{"compound": "breyite (monocalcium silicate)", "space_group": "P-1, triclinic", "experiment": "volume = 12.56 Å³/atom (diffraction)", "method": "r2SCAN", "average volume per atom [Å³/atom]": 12.5}
{"compound": "RbLiSe", "space_group": "P4/nmm, tetragonal", "method": "HSE06", "theoretical band-gap energy [eV]": 3.37}
{"compound": "In4Te5", "space_group": "P-3m1, trigonal", "method": "r2SCAN+rVV10, for the best-conducting or the mean polarisation", "lowest plasmon energy for the most conductive or the average polarisation [eV]": 14.56}
{"compound": "Y2BeO4", "space_group": "Pnma", "experiment": "volume = 12.98 Å³/atom (diffraction)", "method": "r2SCAN", "average volume per atom [Å³/atom]": 13.0}